Q: What does r²SCAN give for monoclinic iron sulfarsenide [P2<sub>1</sub>/c, #14] (-2.25% biaxial strain in the (001) plane)?
A: The volume is 13.7 Å³/atom.
Experimentally, unstrained FeAsS (P21/c) has a volume of 14.62 Å³/atom (diffraction).

Task: estimate the PET-OMAD-S (machine-learned potential) result for Ca4Cu2PbBi [R-3m].
Answer: volume 25.3 Å³/atom

Q: What does LDA give for cubic ZrMg<sub>3</sub> intermetallic [Pm-3m, #221]?
A: The volume is 20.7 Å³/atom.

Q: What does PET-OMAD-S (machine-learned potential) give for trigonal magnesium zinc nitride MgZn<sub>2</sub>N<sub>2</sub> [P-3m1, #164]?
A: The volume is 10.8 Å³/atom.

Q: What does PBE give for monoclinic CoPtAl<sub>5</sub> intermetallic [Cm, #8]?
A: The volume is 14.5 Å³/atom.

Q: What does PET-MAD-S 1.6 (machine-learned potential) give for trigonal indium aluminum nitride In<sub>5</sub>AlN<sub>6</sub> [P3m1, #156] (-0.75% biaxial strain in the (0001) plane)?
A: The volume is 14.5 Å³/atom.

Q: What does SevenNet-0+D3(BJ) (machine-learned potential) give for trigonal indium gallium aluminum nitride In<sub>2</sub>Ga<sub>3</sub>AlN<sub>6</sub> [P3m1, #156]?
A: The volume is 12.7 Å³/atom.

Task: estimate the GFN1-xTB (tight binding) result for rhombohedral GeBi<sub>2</sub>Te<sub>4</sub> [R-3m, #166].
Answer: volume 28.1 Å³/atom
In experiments on it, the volume is 29.61 Å³/atom (diffraction).

Q: What does rev-vdW-DF2 give for tetragonal gold aluminum sulfide AuAlS<sub>2</sub> [P4/mmm, #123]?
A: The volume is 17.5 Å³/atom.

Task: estimate the EAM (force field) result for orthorhombic Fe<sub>5</sub>Co<sub>2</sub>Pd<sub>2</sub>Ni intermetallic [Amm2, #38] (-1% uniaxial strain along [100]) (remark: doubtful: it relaxed to a cell whose proportions differ from the given one's by over 8%).
Answer: volume 12.1 Å³/atom

Task: estimate the PBEsol result for ErHf2Zr [Pmm2].
Answer: volume 23.0 Å³/atom

Q: What does PET-MAD-S 1.6 (machine-learned potential) give for monoclinic SiGe<sub>3</sub>O<sub>8</sub> [C2, #5] (-0.8% biaxial strain in the (010) plane)?
A: The volume is 14.4 Å³/atom.